Calculated properties

[HSE06+D3(BJ)] C16H6Cl2N4 [P21/c], external pressure of 1.5 GPa: average volume per atom = 10.3 Å^3/atom; vs experiment: C16H6Cl2N4 (P21/c) at ambient pressure: volume = 11.69 Å³/atom (296 K, diffraction)
[SevenNet-0 (machine-learned potential)] Cs2TeO4 [I4/mmm] (remark: doubtful: it relaxed to a cell whose proportions differ from the given one's by over 8%): average volume per atom = 21.0 Å^3/atom